| Crystal | Symmetry | Case | Theory | Remark | Result | lab value |
|---|---|---|---|---|---|---|
| orthorhombic Li2Se3Si | Imm2 | - | AM05 | - | mean electron mass 0.39 m_e | - |
| MgHg2Cd2S5 | Imm2 | on the lattice of MgHg2Zn2S5 | hybrid DFT (HSE06) | - | computed smallest direct gap 1.712 eV | - |
| cubic CrMoV2 | Fm-3m | +1.5% [110] uniaxial strain | HISS | - | computed band gap 0.0 eV | - |
| rhombohedral aluminum carbide | - | - | DD-r2SCANH | - | computed band gap 2.4 eV | band gap = 2.3 eV (single crystal, optical absorption) |
| tetragonal GePb4Te5 | I4/mmm | - | DFT (PBEsol) | - | mean electron mass 0.14 m_e | - |
| GaAl5N4P2 | P3m1 | - | DFT (PBEsol) | - | shear modulus (Hill average) 68.30 GPa; Young's modulus (Hill average) 175.9 GPa; elastic constant C11 230.2 GPa; elastic constant C12 84.66 GPa; elastic constant C13 89.18 GPa; elastic constant C33 255.8 GPa | - |
| 2H-niobium disulfide | - | strained +2.25% in shear between [1-100] and [0001] | LAK | - | density of states within about 0.2 eV of the Fermi level 0.893 states/eV per atom | - |
| trigonal CSi3 | P-3m1 | +1% [11-20] uniaxial strain | DFT (r2SCAN) | - | lattice constant a 3.407 Å; lattice constant c 11.72 Å; density 2.699 g/cm³; mean distance to the nearest neighbour 2.023 Å; shortest distance from C to its first shell of neighbours 1.913 Å; longest distance from C to its first shell of neighbours 2.054 Å | - |
| tetragonal GaGeTi4 | P4/mmm | - | hybrid DFT (HSE06) | - | density of states within about 0.2 eV of the Fermi level 0.273 states/eV per atom | - |
| tetragonal CuGa2PSe2 | I-4m2 | same cell size and shape as CuIn2PSe2 | DFT (r2SCAN) | - | computed band gap 0.0 eV | - |
| trigonal Ca2O3Sr | P-3m1 | - | DFT (PBEsol) | - | mean electron mass 0.53 m_e | - |
| antiperovskite tetracobalt nitride | - | +1.5% (111) biaxial strain | DFT (PBEsol) | without LO-TO splitting | top optical phonon 636 cm-1 | - |
| ScZr2N | Cmmm | - | r2SCAN+SOC | - | density of states within about 0.2 eV of the Fermi level 0.704 states/eV per atom; mean Fermi velocity 3.783 10⁵ m/s | - |
| tetragonal AgAuTi4Zr6 | I4/mmm | - | SCAN+rVV10 | - | energy of formation -0.1 eV/atom | - |
| tetragonal Na2O4RbSb | I-42m | - | mTASK | - | mean electron mass 0.75 m_e | - |
| tetragonal AlCuNi2 | I4/mmm | +0.5% (001) biaxial strain | PET-OMat-S (machine-learned potential) | - | lowest optical phonon at the zone centre (negative if imaginary) 186.8 cm⁻¹ | - |
| monoclinic In3P2Sb | Cm | - | PET-MAD-S 1.6+D3(BJ) (machine-learned potential) | - | bulk modulus 57 GPa | - |
| tetragonal Ba3BeN2O | P4/mmm | - | r2SCANh | - | volume 21 Å³/atom | - |
| orthorhombic Al6AsSb5 | Pmm2 | - | DFT (r2SCAN) | without LO-TO splitting | top optical phonon 351 cm-1 | - |
| rhombohedral Na2O6SeSi | R3 | +2.25% (11-20) biaxial strain | DFT (PBEsol) | without LO-TO splitting | top optical phonon 748 cm-1 | - |
| Co3Pt3Ni2 | Fmmm | - | HSEsol | - | density of states within about 0.4 eV of the Fermi level 0.371 states/eV per atom; spin polarisation near the Fermi level -45.81 %; largest spin moment on one atom 2.328 μB | - |
| orthorhombic RuTa3W2 | Cmm2 | - | HISS | - | computed band gap 0.0 eV | - |
| Ba3Cu2Cd2As4 | P-3m1 | - | DFT (PBEsol) | - | volume 25 Å³/atom | - |
| tetragonal MgNOSc | P4/mmm | at p = 7.5 GPa | WC | - | volume 10 Å³/atom | - |